{"formula": "tantalum niobium carbide (TaNb4C5)", "sg": "C2/m", "case": "fixed TaNb4N5 cell", "xc": "PBEsol", "N(E) within ~0.2 eV of EF [states/eV per atom]": 0.332}
{"formula": "cesium silver oxide (CsAgO)", "sg": "I4/mmm", "case": "initialized in the I4/mmm phase", "xc": "SevenNet-l3i5 (machine-learned potential)", "volume per atom [A^3/atom]": 29, "measured": "volume 26.96 Å³/atom (diffraction)"}
{"formula": "Ga3Al5N8", "sg": "Pm", "xc": "HSE06", "theoretical minimum direct band gap [eV]": 4.558}
{"formula": "intermetallic Fe3Co2Ni", "sg": "P-3m1", "xc": "optB86b-vdW", "total magnetic moment per atom [Bohr magnetons per atom]": 2.0}
{"formula": "InGaP2", "sg": "Cm", "case": "-0.75% uniaxial strain along [100]", "xc": "PBEsol", "average electron effective mass [m_0]": 0.08, "measured": "InGaP2 (alloy, F-43m): electron mass 0.092 m_e (film, optically detected cyclotron resonance)"}
{"formula": "barium zirconium titanium oxide (Ba2ZrTiO6)", "sg": "P4/mmm", "case": "under biaxial strain of -0.75% in the (001) plane", "xc": "PBE", "remark": "doubtful", "orientationally averaged effective hole mass (harmonic average) [m_0]": 1.250}
{"formula": "Zn3InMnO6", "sg": "Cm", "xc": "PBE+U", "volume per atom [A^3/atom]": 12}
{"formula": "Al5PAs2Sb2", "sg": "Cm", "case": "on the lattice of Ga5PAs2Sb2", "xc": "PBE", "average electron effective mass [m_0]": 0.37}
{"formula": "YGa2", "sg": "P6/mmm", "case": "+3% uniaxial strain along [0001]", "xc": "PBEsol", "volume per atom [A^3/atom]": 21, "measured": "unstrained YGa2 (P6/mmm): volume 21.10 Å³/atom (diffraction)"}
{"formula": "NbZnLaSrO6", "sg": "F-43m", "xc": "PBE", "volume per atom [A^3/atom]": 13}
{"formula": "Hg3SeTe2", "sg": "Imm2", "case": "fixed Cd3SeTe2 cell", "xc": "r²SCAN", "average nearest-neighbor distance [Å]": 2.727, "average distance from the Hg site to its 4 nearest neighbors [Å]": 2.780}
{"formula": "Ga5P3As2", "sg": "R3m", "xc": "GFN1-xTB (tight binding)", "volume per atom [A^3/atom]": 23}
{"formula": "intermetallic NbWMo", "sg": "Fmm2", "case": "under biaxial strain of +3.6% in the (001) plane", "xc": "PBE", "N(E) within ~0.2 eV of EF [states/eV per atom]": 0.512, "average electron speed at the Fermi level [10⁵ m/s]": 7.562}
{"formula": "SnSi4C5", "sg": "R3m", "xc": "PBEsol", "volume per atom [A^3/atom]": 11}
{"formula": "Zn6SSe3Te2", "sg": "P3m1", "case": "at a pressure of 3 GPa", "xc": "PBE", "volume per atom [A^3/atom]": 24}
{"formula": "rutile titanium dioxide", "sg": "P4_2/mnm", "case": "(100) plane strained biaxially by +2.4%, remaining dimensions unchanged", "xc": "PBEsol", "wavenumber of the lowest-lying optical phonon at the Brillouin zone centre (negative if imaginary) [cm-1]": -163.0, "average high-frequency dielectric constant": 8.122, "polarization-averaged long-wavelength refractive index": 2.850, "measured": "unstrained TiO2 (rutile, P42/mnm): electronic permittivity 7.33 (low temperature), refractive index 2.9 (larger of the two principal indices)"}
{"formula": "Mn2SeTe", "sg": "P-6m2", "case": "under biaxial strain of -1.6% in the (0001) plane", "xc": "PBE", "total magnetic moment per atom [Bohr magnetons per atom]": 0.0}
{"formula": "AlB3N4", "sg": "R3m", "case": "at a pressure of 3 GPa", "xc": "PBE", "a-axis length [Å]": 2.702, "lattice parameter c [Å]": 26.65, "density [g/cm³]": 3.413, "average nearest-neighbor distance [Å]": 1.579, "shortest B nearest-neighbour distance [Å]": 1.525, "maximum first-shell B–neighbour separation r_max [Å]": 1.648}
{"formula": "GeHfN2", "sg": "R-3m", "xc": "SevenNet-l3i5 (machine-learned potential)", "elastic constant C11 [GPa]": 343.7, "elastic constant C12 [GPa]": 157.2, "elastic constant C13 [GPa]": 129.2, "elastic constant C33 [GPa]": 176.6, "elastic constant C44 [GPa]": -3.00}
{"formula": "tungsten molybdenum sulfide (WMoS4)", "sg": "Cm", "xc": "PET-OMAD-S+D3(BJ) (machine-learned potential)", "volume per atom [A^3/atom]": 16}
{"formula": "alpha-calcium fluoride", "case": "[001], [110] shear strain component = +6.75%", "xc": "PBEsol", "wavenumber of the lowest-lying optical phonon at the Brillouin zone centre (negative if imaginary) [cm-1]": 218.0, "average high-frequency dielectric constant": 2.317, "polarization-averaged long-wavelength refractive index": 1.522, "measured": "unstrained CaF2 (Fm-3m): electronic permittivity 2.06, refractive index 1.44 (single crystal, at 430 nm)"}
{"formula": "thallium mercury oxide (TlHg3O2)", "sg": "Pmma", "xc": "MACE-MPA-0 (machine-learned potential)", "remark": "doubtful: it relaxed to a cell whose proportions differ from the given one's by over 8%", "ΔEf [eV/atom]": -0.1}
{"formula": "cesium gold bismuth iodide (Cs2AuBiI6)", "sg": "P4/mmm", "xc": "MACE-MPA-0 (machine-learned potential)", "isotropic shear modulus μ (Hill approximation) [GPa]": 7.04, "aggregate Young's modulus Y (VRH) [GPa]": 18.26, "elastic constant C11 [GPa]": 43.51, "elastic constant C12 [GPa]": 10.63, "elastic constant C13 [GPa]": 8.93, "elastic constant C33 [GPa]": 13.28}
{"formula": "MnB4 (manganese tetraboride)", "sg": "Immm", "case": "ferromagnetic (110) planes stacked antiferromagnetically", "xc": "PBEsol", "N(E) within ~0.4 eV of EF [states/eV per atom]": 0.305, "maximum spin magnetic moment on a single atom [μ_B]": 0.000, "energy relative to the FM-initialized state [meV per Mn atom]": 36.42}